Simulation summary

Within r2SCAN+U, FeIrO4 (Cmmm) is found to have a calculated Eg of 0.00 eV.
In the lab, Sr3Fe2O5Br2 (I4/mmm) shows a Néel temperature of 540 K (roughly, from the magnetic susceptibility, on a polycrystal). tetragonal Sr3Fe2O5Br2 (I4/mmm, #139) (transition: Néel) was studied in HSE06 fit to orders, Monte Carlo, where its Néel temperature from HSE06 energy mapping equals 442 K.